First-principles data

| Formula | Space group | Case | Functional | Result | observed |
|---|---|---|---|---|---|
| Cs3Au3P2 | R-3m | +1.5% uniaxial strain along [11-20] | DD-PBE0 | theoretical Eg (direct) 2.046 eV | - |
| C40 CrSi2 | P6222 | -0.5% biaxial strain in the (0001) plane | revM11 | theoretical Eg (direct) 6.312 eV | unstrained CrSi2 (P6222): smallest direct gap 0.67 eV (optical absorption) |
| AgCdVSO3 | P1 | - | r²SCANh | theoretical Eg (direct) 3.090 eV | - |
| Al5NAs4 | R3m | - | HSE06 hybrid DFT | theoretical Eg (direct) 0.533 eV; hole effective mass mh* harmonically averaged over directions 0.271 m0 | - |
| YVO4 | Cmcm | - | HSE06 hybrid DFT | theoretical Eg (direct) 4.889 eV | YVO4 (zircon, I41/amd): band gap 3.8 eV (single crystal, optical absorption and reflectance) |
| C6N6O3 | P6_3/m | at 4 GPa | HSE06+D3(BJ) | theoretical Eg (direct) 3.288 eV | - |
| Ga3AlAsSb2P | Pm | - | HSEsol | theoretical Eg (direct) 1.074 eV | - |
| SiP (silicon phosphide) | P-3m1 | +1% biaxial strain in the (0001) plane | r²SCAN50 | theoretical Eg (direct) 4.772 eV | unstrained SiP (Cmc21): band gap 1.71 eV |